First-principles data

compound, space group, system, theory, remark, result, experimental value
3R-MoSe2, R3m, -, PBE+D3(BJ), -, directional harmonic mean hole mass ⟨1/mh*⟩⁻¹ 0.885 m_e, "MoSe2 (P63/mmc): hole mass 0.6 m_e (monolayer, 80 K, micro-ARPES)"
Ruddlesden-Popper ZrSr₂O₄, -, "-2.4% uniaxial strain along [001], other dimensions held", DFT (PBEsol), doubtful, directional harmonic mean hole mass ⟨1/mh*⟩⁻¹ 1.504 m_e, -
ordered CdS₀.₅Se₀.₅, No. 24, -2% biaxial strain in the (001) plane, DFT-LDA, -, directional harmonic mean hole mass ⟨1/mh*⟩⁻¹ 0.146 m_e, -
Ta₂LiKO₆, No. 25, -0.8% uniaxial strain along [010], DFT (PBE), doubtful, directional harmonic mean hole mass ⟨1/mh*⟩⁻¹ 1.775 m_e, -
PbPN₃, No. 38, -, DFT (PBEsol), -, directional harmonic mean hole mass ⟨1/mh*⟩⁻¹ 0.817 m_e, -
Mg₂GeSiO₆, No. 9, -, DFT (PBEsol), -, directional harmonic mean hole mass ⟨1/mh*⟩⁻¹ 2.304 m_e, -
HgPbSe₂, No. 160, -, revPBE+D3(BJ), -, directional harmonic mean hole mass ⟨1/mh*⟩⁻¹ 0.479 m_e, -
GeHf₂O₆, No. 21, -2% biaxial strain in the (100) plane, DFT (PBE), doubtful, directional harmonic mean hole mass ⟨1/mh*⟩⁻¹ 2.734 m_e, -
ordered Ga₀.₅Al₀.₅N, No. 8, +1% uniaxial strain along [010], PBEsol+D3(BJ), -, directional harmonic mean hole mass ⟨1/mh*⟩⁻¹ 0.594 m_e, -
VCd₂AsO₇, No. 12, +3.6% shear strain between [100] and [010], DFT-LDA, "doubtful: the k-points may have missed a band edge, or a crossing of bands", directional harmonic mean hole mass ⟨1/mh*⟩⁻¹ 1.867 m_e, -
ordered Si₀.₅Ge₂.₅N₄, No. 6, -2% biaxial strain in the (010) plane, DFT (PBEsol), doubtful, directional harmonic mean hole mass ⟨1/mh*⟩⁻¹ 1.326 m_e; E_strain 13.38 meV/atom, -
ordered Ge₀.₃₁₂₅Si₀.₆₈₇₅, No. 6, -0.5% biaxial strain in the (001) plane, PBE+rVV10L, -, directional harmonic mean hole mass ⟨1/mh*⟩⁻¹ 0.172 m_e, -